r2SCAN gives intermetallic PtAu2Cu4 (space group Cmmm, No. 65) a heat of formation of -0.1 eV per atom.
Measurements on AgInTe2 (I-42d) find a formation enthalpy of -115.1 kJ/mol (powder, 298 K, solid-state EMF at 420-489 K). r2SCAN predicts that chalcopyrite silver indium telluride has a heat of formation of -0.4 eV per atom.